{"formula": "CrFeB8", "sg": "P21/c", "xc": "GGA-PBE", "maximum local magnetic moment [μB]": 0.53, "μ_0M_s [T]": 0.00, "magnitude of the spin polarization at the Fermi level [%]": 0.0, "min(E_non-FM) − EFM [meV per magnetic atom]": -3.2}
{"formula": "LiNiVF7", "sg": "C2", "xc": "r2SCAN+U", "maximum local magnetic moment [μB]": 1.75, "μ_0M_s [T]": 0.00, "min(E_non-FM) − EFM [meV per magnetic atom]": -4.8}
{"formula": "Rh2MnGe", "sg": "I4/mmm", "xc": "r²SCAN", "remark": "the magnetic order is undecided", "maximum local magnetic moment [μB]": 3.90, "μ_0M_s [T]": 1.05, "magnitude of the spin polarization at the Fermi level [%]": 71, "min(E_non-FM) − EFM [meV per magnetic atom]": 0.0, "experiment": "Rh2MnGe (L2_1, Fm-3m): saturation moment per atom 1.07 μB"}
{"formula": "Na2NiIrO4", "sg": "P2/m", "xc": "r2SCAN+U", "maximum local magnetic moment [μB]": 1.64, "μ_0M_s [T]": 0.00, "min(E_non-FM) − EFM [meV per magnetic atom]": -32}
{"formula": "Eu2CdAs2", "sg": "Cmc21", "xc": "r²SCAN", "maximum local magnetic moment [μB]": 6.86, "μ_0M_s [T]": 1.20, "magnitude of the spin polarization at the Fermi level [%]": 99, "min(E_non-FM) − EFM [meV per magnetic atom]": 8, "experiment": "ordered moment 7 μB (single crystal, for Eu, 1.8 K, magnetization saturated at about 3 T)"}
{"formula": "CoMnSe2", "sg": "Pmc21", "xc": "r2SCAN+rVV10", "maximum local magnetic moment [μB]": 4.19, "μ_0M_s [T]": 0.26, "min(E_non-FM) − EFM [meV per magnetic atom]": -185}
{"formula": "OsV2O6", "sg": "P21", "xc": "r²SCAN", "maximum local magnetic moment [μB]": 0.87, "μ_0M_s [T]": 0.00, "magnitude of the spin polarization at the Fermi level [%]": 0.0, "min(E_non-FM) − EFM [meV per magnetic atom]": -15.4}
{"formula": "Mg4Mn5(AsO4)6", "sg": "P21/c", "xc": "r²SCAN", "maximum local magnetic moment [μB]": 4.23, "μ_0M_s [T]": 0.00, "min(E_non-FM) − EFM [meV per magnetic atom]": -14}
{"formula": "LaGdO2Br2", "sg": "P4mm", "xc": "r2SCAN+rVV10", "maximum local magnetic moment [μB]": 6.86, "μ_0M_s [T]": 0.00, "min(E_non-FM) − EFM [meV per magnetic atom]": -1}
{"formula": "ThNi2Pt3", "sg": "P6/mmm", "xc": "r²SCAN", "maximum local magnetic moment [μB]": 0.36, "μ_0M_s [T]": 0.11, "magnitude of the spin polarization at the Fermi level [%]": 21, "min(E_non-FM) − EFM [meV per magnetic atom]": 5}
{"formula": "Mn(OH)3 (manganese(III) hydroxide)", "sg": "P1", "xc": "r2SCAN+rVV10", "maximum local magnetic moment [μB]": 3.36, "μ_0M_s [T]": 0.90, "magnitude of the spin polarization at the Fermi level [%]": 100, "min(E_non-FM) − EFM [meV per magnetic atom]": 7}
{"formula": "Ni5V2O10F2", "sg": "P-1", "xc": "r2SCAN+rVV10", "maximum local magnetic moment [μB]": 1.60, "μ_0M_s [T]": 0.00, "min(E_non-FM) − EFM [meV per magnetic atom]": -35.3}
{"formula": "Ni2FeS3", "sg": "R-3", "xc": "r²SCAN", "maximum local magnetic moment [μB]": 3.23, "μ_0M_s [T]": 0.27}
{"formula": "Cu2MnVCl6", "sg": "R-3", "xc": "GGA-PBE", "maximum local magnetic moment [μB]": 4.30, "μ_0M_s [T]": 0.11, "min(E_non-FM) − EFM [meV per magnetic atom]": -37.6}
{"formula": "K2Mn3V8O17", "sg": "P1", "xc": "r2SCAN+U", "remark": "the magnetic order is undecided", "maximum local magnetic moment [μB]": 4.05, "μ_0M_s [T]": 0.00, "min(E_non-FM) − EFM [meV per magnetic atom]": -14}
{"formula": "SrLaCuFeO5", "sg": "Pmm2", "xc": "r2SCAN+U", "maximum local magnetic moment [μB]": 3.76, "μ_0M_s [T]": 0.00, "min(E_non-FM) − EFM [meV per magnetic atom]": -326}
{"formula": "WI2Cl2", "sg": "C2/m", "xc": "r2SCAN+U+rVV10", "maximum local magnetic moment [μB]": 1.28, "μ_0M_s [T]": 0.15, "min(E_non-FM) − EFM [meV per magnetic atom]": 2}
{"formula": "Na2CrCl4", "sg": "P21/c", "xc": "GGA-PBE", "maximum local magnetic moment [μB]": 3.36, "μ_0M_s [T]": 0.00, "min(E_non-FM) − EFM [meV per magnetic atom]": -8}
{"formula": "CaMn4Fe3O12", "sg": "Im-3", "xc": "r²SCAN", "maximum local magnetic moment [μB]": 3.58, "μ_0M_s [T]": 0.00, "magnitude of the spin polarization at the Fermi level [%]": 100, "min(E_non-FM) − EFM [meV per magnetic atom]": -94}
{"formula": "K2MnVF6", "sg": "R-3", "xc": "r2SCAN+rVV10", "maximum local magnetic moment [μB]": 4.19, "μ_0M_s [T]": 0.17, "min(E_non-FM) − EFM [meV per magnetic atom]": -14}
{"formula": "Al3CrO6", "sg": "R3", "xc": "r²SCAN", "remark": "the magnetic order is undecided", "maximum local magnetic moment [μB]": 2.42, "μ_0M_s [T]": 0.40, "min(E_non-FM) − EFM [meV per magnetic atom]": 0.0}
{"formula": "Ba2CrF6", "sg": "I4/mmm", "xc": "r2SCAN+U", "remark": "the magnetic order is undecided", "maximum local magnetic moment [μB]": 3.08, "μ_0M_s [T]": 0.33, "min(E_non-FM) − EFM [meV per magnetic atom]": 0.0}
{"formula": "Tm3Pt", "sg": "Pnma", "xc": "r²SCAN", "remark": "4f moments left out; the magnetic order is undecided", "maximum local magnetic moment [μB]": 0.04, "μ_0M_s [T]": 0.05, "magnitude of the spin polarization at the Fermi level [%]": 17, "min(E_non-FM) − EFM [meV per magnetic atom]": 3}
{"formula": "BaFe2P2", "sg": "I4/mmm", "xc": "r²SCAN", "maximum local magnetic moment [μB]": 2.55, "μ_0M_s [T]": 0.00, "magnitude of the spin polarization at the Fermi level [%]": 0.0, "min(E_non-FM) − EFM [meV per magnetic atom]": -205}
{"formula": "PdF2 (palladium(II) fluoride)", "sg": "Pbca", "xc": "HSE", "maximum local magnetic moment [μB]": 1.44, "μ_0M_s [T]": 0.00, "min(E_non-FM) − EFM [meV per magnetic atom]": -82}
{"formula": "Cs2PuO4", "sg": "I4/mmm", "xc": "r²SCAN", "maximum local magnetic moment [μB]": 1.90, "μ_0M_s [T]": 0.00, "min(E_non-FM) − EFM [meV per magnetic atom]": -16}
{"formula": "FeOI", "sg": "Pmmn", "xc": "r2SCAN+rVV10", "maximum local magnetic moment [μB]": 3.65, "μ_0M_s [T]": 0.00, "min(E_non-FM) − EFM [meV per magnetic atom]": -162}
{"formula": "Mn2AlTe4", "sg": "I-4", "xc": "r²SCAN", "maximum local magnetic moment [μB]": 4.30, "μ_0M_s [T]": 0.47, "magnitude of the spin polarization at the Fermi level [%]": 100, "min(E_non-FM) − EFM [meV per magnetic atom]": 34}
{"formula": "CsNiCrF6", "sg": "Imma", "xc": "r2SCAN+U", "remark": "the magnetic order is undecided", "maximum local magnetic moment [μB]": 2.39, "μ_0M_s [T]": 0.00, "min(E_non-FM) − EFM [meV per magnetic atom]": -5}
{"formula": "RbRuOF4", "sg": "P21/m", "xc": "r2SCAN+rVV10", "maximum local magnetic moment [μB]": 1.39, "μ_0M_s [T]": 0.00, "min(E_non-FM) − EFM [meV per magnetic atom]": -182}
{"formula": "K4CuO4", "sg": "I-4", "xc": "r²SCAN", "maximum local magnetic moment [μB]": 1.03, "μ_0M_s [T]": 0.00, "min(E_non-FM) − EFM [meV per magnetic atom]": -15}
{"formula": "InCrF5", "sg": "P-1", "xc": "r2SCAN+U+rVV10", "remark": "the magnetic order is undecided", "maximum local magnetic moment [μB]": 3.03, "μ_0M_s [T]": 0.00, "min(E_non-FM) − EFM [meV per magnetic atom]": 0.0}